BN (boron nitride), 2D slab, +0.75% biaxial strain in its plane; GGA-PBE; theoretical band gap 4.61 eV
In2O3 (indium(III) oxide) (Pnma); GGA-PBEsol; energy relative to the Ia-3 structure 210.6 meV/atom
Cu2Ni (Fm-3m); GGA-PBE; formation energy 0.43 eV/atom
Sn3TiS4Te4 (R3m); PET-OMat-S (machine-learned potential); shear modulus (Hill average) 4.22 GPa; Young's modulus (Hill average) 12.12 GPa; elastic constant C11 42.88 GPa; elastic constant C12 20.44 GPa; elastic constant C13 25.30 GPa; elastic constant C33 58.75 GPa
Ca (calcium) (Fm-3m), at 8 GPa; WC; bulk modulus 41 GPa [expt.: Ca (fcc, Fm-3m) at ambient pressure: bulk modulus = 17.2 GPa (298 K, annealed)]
ScLa3 (Imm2), +2.4% uniaxial strain along [010], other dimensions held; DFT-LDA (remark: doubtful: the average over energy may be far from the value at the Fermi level itself, and can even change the other way); density of states within about 0.2 eV of the Fermi level 1.859 states/eV per atom
cubic perovskite lead metastannate; HSE06 hybrid DFT; theoretical smallest direct gap 3.805 eV [expt.: PbSnO3 (Fd-3m): band gap = 2.8 eV (powder, UV-vis diffuse reflectance)]
rocksalt tantalum monocarbide; MS2; volume 11.0 Å³/atom [expt.: volume = 11.04 Å³/atom (diffraction)]
Ag3PTe4 (I-42m); HSEsol; theoretical band gap 0.49 eV
fluorite calcium fluoride, +3% uniaxial strain along [001], other dimensions held; GW (G0W0@PBE); theoretical band gap 10.45 eV [expt.: unstrained CaF2 (Fm-3m): band gap = 11.8 eV]
TiGe2 (titanium digermanide) (I4/mmm); PW91 (remark: doubtful: it includes the strain energy of another functional's geometry); energy relative to the Fddd structure 168.0 meV/atom
GeSi2O6 (C2), -3% biaxial strain in the (001) plane; vdW-DF2; electron effective mass 0.55 m_e
tetragonal perovskite strontium hafnate; MACE-MPA-0 (machine-learned potential); energy relative to the Cmcm structure 1.93 meV/atom
ZnBa2S3 (Pnma), -1.5% biaxial strain in the (001) plane, other dimensions held; GGA-PBE; hole mass (harmonic mean over directions) 0.709 m_e; energy relative to the unstrained cell 4.211 meV/atom; mean in-plane stress, positive in tension -1.582 GPa
Sn5Se4Te (C2/m); PET-OMat-S (machine-learned potential); bulk modulus 43 GPa
SnSi6C7 (R3m); GGA-PBEsol; volume 11.1 Å³/atom